First-principles data

crystal & space group & functional & computed band gap E$_g$ [eV] & lab value \\
\hline
Ca2PbF6 & P-6 & HSE06 & 5.26 & - \\
FrAgAt2 & I4/mcm & r²SCAN+rVV10 & 2.15 & - \\
Li$_2$GeO$_3$ & Cmc2$_1$, no. 36 & PBE0 & 6.45 & optical gap = 6.0 eV \\
CaH(NH2) & I41md & r2SCAN & 4.55 & - \\